Crystal; Symmetry; Method; Result; expt.
Ta3N5; Cmcm; HSE; volume 12.7 Å³ per atom; volume = 12.82 Å³/atom (diffraction)
TaW4; I4/m; HSE; formation energy -0.08 eV per atom; -